Computed values

Calculations on an atomically thin sheet of monoclinic Ga3Se2S (space group Cm) (1L) with PBE+D3(BJ) yield a theoretical bandgap energy of 2.17 eV.

Calculations on the (11-20) trigonal InBAs2 surface (space group P3m1) (film thickness 5.6 Å) with PBE yield a theoretical bandgap energy of 0.00 eV.

With PBE0@PBE, we obtain for monoclinic Si2GeO6 (space group C2) a theoretical bandgap energy of 7.47 eV.

With HSEsol, we obtain for the (110) B3 aluminum arsenide surface (film thickness 10.1 Å) a theoretical bandgap energy of 1.40 eV. In experiments on bulk AlAs (F-43m), the band gap is 2.16 eV (approximate).

With PBE, we obtain for the (10-11) rhombohedral Al3Cu2 surface (space group R-3m) (film thickness 9.8 Å) a theoretical bandgap energy of 0.00 eV.

Calculations on the (10-10) wurtzite cuprous iodide surface (space group P63mc) (film thickness 14.9 Å) with HSE06 yield a theoretical bandgap energy of 2.78 eV. Experiment gives bulk CuI (F-43m) a band gap of 2.95 eV (298 K).

With HSE06@PBE, we obtain for a sheet of Hf2ZrSeS5 a theoretical bandgap energy of 1.80 eV.

Calculations on a (101) film of NiCu (about 8 Å thick ({111} on the underlying cubic axes)) with PBE yield a theoretical bandgap energy of 0.00 eV.

Calculations on trigonal ordered Cd0.5Hg0.5Se0.5Te0.5 (space group P3m1) with r2SCAN yield a theoretical bandgap energy of 0.00 eV.

Calculations on monoclinic CdGeI4 (space group Pm) with r²SCAN+rVV10 yield a theoretical bandgap energy of 2.12 eV.

Calculations on a (001)-oriented surface of cubic Mn (manganese metal) (space group P4132) (film thickness 7.4 Å) with revPBE (remark: doubtful) yield a theoretical bandgap energy of 0.00 eV. As measured, bulk Mn (P4132) has a band gap of 0 eV (a metal, no gap).

With PBE0, we obtain for tetragonal double perovskite GaSr2SbO6 a theoretical bandgap energy of 3.96 eV. Experimentally, it has a band gap of 3.52 eV (powder, 295 K, diffuse reflectance).

Calculations on TeMoO6 (space group P4mm) with PBE (remark: doubtful: the gap is so narrow that the bands may be crossed or inverted) yield a theoretical bandgap energy of 0.06 eV.

With LDA (VWN), we obtain for orthorhombic GaIn2P3 (space group Cmc21) a theoretical bandgap energy of 0.58 eV.

Calculations on cubic PtAlMo6 (space group Pm-3) with PBEsol yield a theoretical bandgap energy of 0.00 eV.

With HSEsol, we obtain for an atomically thin sheet of monoclinic ordered Bi2S1.5Te1.5 (space group Cm) (1L) a theoretical bandgap energy of 1.51 eV. Measurements on bulk Bi2S1.5Te1.5 (alloy, R-3m) find a band gap of 0.2 eV (ARPES at 10-80 K).